crystal  symmetry  case  experiment  theory  remark  result
PdRu  P-3m1  -  -  DFT-r2SCAN  -  elastic modulus C<sub>33</sub> 390.1 GPa; elastic modulus C<sub>44</sub> 50.56 GPa; Voigt-Reuss-Hill Poisson ratio ν<sub>VRH</sub> 0.347; longitudinal wave velocity of the polycrystalline aggregate 5.399 km s⁻¹; transverse sound velocity v<sub>t</sub> of the polycrystalline aggregate 2.613 km s⁻¹; elastic-constant Debye temperature T<sub>D</sub> 361.1 K
ordered BAl<sub>1.5</sub>In<sub>0.5</sub>N<sub>3</sub>  P1  -  -  DFT-PBEsol  -  electron band mass 0.49 m0
VMn2Si  P4/mmm  -  -  RPA@PBEsol  doubtful: it includes the strain energy of another functional's geometry  formation energy -0.4 eV atom⁻¹
ordered Ga<sub>0.2</sub>Al<sub>0.8</sub>P<sub>0.8</sub>As<sub>0.2</sub>  R3m  +3.6% shear strain between [0001] and [11-20]  -  PET-MAD-S 1.6 (machine-learned potential)  -  strain energy E<sub>s</sub> 3.361 meV per atom; τ 1.452 GPa
Zr<sub>2</sub>Ta<sub>2</sub>NbFe  C2/m  -  -  BLYP  doubtful: it includes the strain energy of another functional's geometry  formation energy -0.1 eV atom⁻¹
PbHgZn<sub>2</sub>Se<sub>4</sub>  P3m1  -  -  revPBE0  -  calculated E<sub>g</sub> 2.3 eV
trigonal Mg₆SSeTe₄  No. 156  +2.25% shear strain between [0001] and [11-20]  -  DFT-HSE06  -  electron band mass 0.25 m0
VWO4  Pmn21  -  -  DFT-r2SCAN  doubtful  formation energy -2.2 eV atom⁻¹
Sr<sub>2</sub>PdAg  P4/mmm  -  -  DFT-r2SCAN  -  formation energy -0.4 eV atom⁻¹
Cu<sub>3</sub>TaS<sub>3</sub>Te  R3m  -1% uniaxial strain along [1-100]  -  B3LYP  -  calculated lowest direct bandgap 3.511 eV
Hf<sub>2</sub>TeSH<sub>2</sub>Br<sub>2</sub>  Pm  -  -  DD-RSH-CAM  -  calculated E<sub>g</sub> 2.4 eV
Fe6PtPd  Fm-3m  +1.5% uniaxial strain along [001]  -  PBEsol+DMFT  -  calculated E<sub>g</sub> 0.0 eV
Ta<sub>2</sub>Pd  I4/mcm  -  -  PBEsol+DMFT  -  calculated E<sub>g</sub> 0.0 eV
B1 scandium nitride  -  +0.5% biaxial strain in the (001) plane  ScN (Fm-3m): highest zone-centre phonon = 340.7 cm⁻¹ (film, spectroscopic ellipsometry)  DFT-PBEsol  without LO-TO splitting  highest phonon wavenumber at q = 0 (without LO–TO splitting) 314 cm^-1
La<sub>3</sub>Au<sub>2</sub>  R-3c  -  -  PET-OMAD-S (machine-learned potential)  -  formation energy -0.7 eV atom⁻¹
BaScAuTe3  Cmcm  -  -  DFT-HSE06  -  cell volume per atom 30 A^3/atom